DFT results

According to PBEsol, GeScSbSe4 (#119) ([001] axis strained uniaxially by -2.4%) (remark: doubtful: the gap is so narrow that the bands may be crossed or inverted) has a calculated smallest direct gap of 0.145 eV.
At the PBEsol level, CsCl-type LaHg shows a density of states within about 0.2 eV of the Fermi level of 1.369 states/eV per atom, a mean Fermi velocity of 3.417 10⁵ m/s and a melting point of 1437 K. As measured, it has a melting point of 1351 K (thermal analysis).